DFT results

At the r2SCAN meta-GGA level, IrSnTe4 (C2/m, No. 12) (+3% uniaxial deformation along [001]) (remark: without LO-TO splitting) shows an ω_max(Γ) of 164 cm^-1.
At the r2SCAN+D3(BJ) level, SiSSe (C2/m) (at 3 GPa) (remark: without LO-TO splitting) shows an ω_max(Γ) of 589 cm^-1.
According to r2SCAN+rVV10, SnBi2Te4 (R-3m, No. 166) (remark: without LO-TO splitting) has an ω_max(Γ) of 144 cm^-1. In experiments on it, the highest zone-centre phonon is 131 cm⁻¹ (single crystal, Raman at 514 nm).
At the r2SCAN meta-GGA level, ordered Mg2Si0.5Ge0.5O4 (P3m1, No. 156) (remark: without LO-TO splitting) shows an ω_max(Γ) of 953 cm^-1.
At the Stillinger-Weber (force field) level, ordered Cd0.5Hg0.5S (I-42d, No. 122) ((100) in-plane biaxial strain of +1.5%, no out-of-plane cell relaxation) (remark: without LO-TO splitting) shows an ω_max(Γ) of 358 cm^-1.
According to PET-OMAD-S (machine-learned potential), V3Ta2NbC6 (P-3m1) (remark: without LO-TO splitting) has an ω_max(Γ) of 701 cm^-1.
According to HSE06 hybrid DFT, TiIrGe (P-6m2, No. 187) (-1.5% uniaxial deformation along [0001]) (remark: without LO-TO splitting) has an ω_max(Γ) of 267 cm^-1.
At the PET-MAD-S 1.6 (machine-learned potential) level, TiMo2Pt (Ama2, No. 40) (remark: without LO-TO splitting) shows an ω_max(Γ) of 297 cm^-1.
At the r2SCAN meta-GGA level, Ga2PBi (P3m1, No. 156) (remark: without LO-TO splitting) shows an ω_max(Γ) of 333 cm^-1.
According to DFT (PBEsol), HfIrCo4 (F-43m, No. 216) (remark: without LO-TO splitting) has an ω_max(Γ) of 368 cm^-1.
According to DFT (PBEsol), Mg2Sc2Cu (I4/mmm) (-1.5% uniaxial strain along [100], other dimensions held) (remark: without LO-TO splitting) has an ω_max(Γ) of 265 cm^-1.
According to HSE06 hybrid DFT, Ti4IrZn (P4/mmm, No. 123) (remark: without LO-TO splitting) has an ω_max(Γ) of 363 cm^-1.
According to PET-OMAD-S (machine-learned potential), LaPdGaAl (R3m, No. 160) (remark: without LO-TO splitting) has an ω_max(Γ) of 290 cm^-1.
According to MACE-MPA-0 (machine-learned potential), Mg3Y4Al (P4/mmm, No. 123) (remark: without LO-TO splitting) has an ω_max(Γ) of 215 cm^-1.
At the SevenNet-l3i5 (machine-learned potential) level, In3B3As2Sb4 (P3m1, No. 156) (remark: without LO-TO splitting) shows an ω_max(Γ) of 764 cm^-1.
At the DFT-LDA level, Ca2PdO4 (Cmmm, No. 65) (remark: without LO-TO splitting) shows an ω_max(Γ) of 550 cm^-1.